Computed values

* Mn₄Al₁₃Ge₄ [F4̄3m]: PBE magnetic moment 0.06 μ_B/atom
* CsLiVO₃ [Cmcm]: r2SCAN magnetic moment 0.17 μ_B/atom
* RuCo [Pm3̄m]: PW91 magnetic moment 0.79 μ_B/atom
* MnBr2 [C2/m], at 3 GPa: LDA magnetic moment 0.00 μ_B/atom
* NiFe [R3̄m]: r2SCAN magnetic moment 1.74 μ_B/atom; vs experiment: Fe0.5Ni0.5 (alloy, Fm-3m): saturation moment per atom 1.65 μB (magnetisation)
* Co₂In [P6₃/mmc], 16 GPa: LAK magnetic moment 1.06 μ_B/atom
* Ti4Ru5Ni [P4/mmm], -1.5% biaxial strain in the (110) plane: PBE magnetic moment 0.13 μ_B/atom
* Fe₂Co₂Pd [R3m]: AM05 magnetic moment 1.83 μ_B/atom
* Co₃Sn₂O₈ [P2₁/c]: r2SCAN magnetic moment 0.69 μ_B/atom
* Sr2ScReO6 [Fm-3m]: r2SCAN (remark: doubtful) magnetic moment 0.20 μ_B/atom
* CdCrF₄ [I4/mcm], strained +4.5% in shear between [110] and [001]: PBE magnetic moment 0.67 μ_B/atom
* o-LiMnO₂: r2SCAN magnetic moment 0.00 μ_B/atom
* TiSn [P6₃mc]: PBE magnetic moment 0.42 μ_B/atom
* CsAgCrO₃ [C2/c]: r2SCAN magnetic moment 0.00 μ_B/atom
* Fe₂Hg₃Sn₂ [Pnma]: PBE magnetic moment 0.00 μ_B/atom
* Fe₅Co₄Ni [Cmmm], (001)-plane biaxial strain: +0.8%: RPBE magnetic moment 2.15 μ_B/atom; vs experiment: unstrained Fe5Co4Ni (alloy, Im-3m): saturation moment per atom 2.126 μB (300 K, VSM saturation at room temperature)
* Fe₄C [Pm3̄m], magnetic ordering: ferromagnetic: LDA (remark: doubtful) magnetic moment 1.53 μ_B/atom
* VW₂PtS₈ [P3m1], 1 GPa: LDA magnetic moment 0.00 μ_B/atom
* EuSrO₂ [P2/m], uniaxially strained by +1.2% along [001]: HSEsol magnetic moment 1.75 μ_B/atom
* Fe6GeAs [R-3m], on the lattice of Ru6GeAs: PBEsol magnetic moment 1.79 μ_B/atom
* MnReS4 [P2/m]: LDA (VWN) magnetic moment 0.13 μ_B/atom
* Nb₂TiVO₈ [Pmmm], (001)-plane biaxial strain: -1.5%: PBEsol magnetic moment 0.15 μ_B/atom
* ErGa3 [Pm-3m], at 10 GPa: r2SCAN magnetic moment 0.67 μ_B/atom
* Rh₃Ni₂Al₂P [Pbam]: PBE magnetic moment 0.00 μ_B/atom
* Ba₃Ru₂CrO₉ [P6₃/mmc]: PBE+U magnetic moment 0.00 μ_B/atom
* Cs₃CoBr₅ [I4/mcm], (001)-plane biaxial strain: -2%: rSCAN magnetic moment 0.33 μ_B/atom
* LaCrGe₃ [P6₃/mmc]: PBEsol magnetic moment 0.24 μ_B/atom; vs experiment: saturation moment per atom 0.25 μB (hexagonal)
* FeCoPdAu [Pmmm], +4.5% shear strain between [001] and [100]: PBE magnetic moment 1.29 μ_B/atom
* MnSe [P63/mmc], +0.5% biaxial strain in the (10-10) plane: PBE magnetic moment 0.00 μ_B/atom
* Co₉PtNi₂ [P4/mmm]: PBE magnetic moment 1.39 μ_B/atom
* FeRu [Pm3̄m], +2% (001) biaxial strain, out-of-plane dimension fixed: r2SCAN magnetic moment 0.00 μ_B/atom
* MnCoP [Pnma]: PBEsol magnetic moment 0.90 μ_B/atom; vs experiment: saturation moment per atom 1 μB (approximate)